First-principles data

formula	space group	system	method	remark	highest-frequency Γ mode without LO–TO splitting [cm⁻¹]	experimental value
K4ZnP2 (potassium zinc phosphide)	R-3m, no. 166	-	DFT-PBE	without LO-TO splitting	395	highest zone-centre phonon 415 cm⁻¹ (powder, far-infrared absorption)
IrMoO5 (iridium molybdenum oxide)	Amm2, no. 38	-	MACE-MPA-0 (machine-learned potential)	without LO-TO splitting	736	-
ordered Mg0.5Cd0.25Zn0.25Se	Pm, no. 6	uniaxial [100] strain of +2%	DFT-PBE	without LO-TO splitting	276	-
ordered Cd0.75Zn0.25S	P-43m, no. 215	biaxially strained by -1% in the (001) plane	PET-OMat-S (machine-learned potential)	without LO-TO splitting	286	-
intermetallic Ru4CuAl5	P-6m2, no. 187	-	MACE-MPA-0 (machine-learned potential)	without LO-TO splitting	299	-
Cs2PtC2 (cesium platinum carbide)	P-3m1, no. 164	-	DFT-PBE	without LO-TO splitting	1778	highest zone-centre phonon 1835 cm⁻¹ (powder, Raman)
AlH3	R-3c	-2.4% biaxial strain in the (0001) plane	DFT-PBEsol	without LO-TO splitting	1934	-
La2ScAlO6 (lanthanum scandium aluminum oxide)	P4/mmm, no. 123	under 7.5 GPa	DFT-r2SCAN	without LO-TO splitting	804	-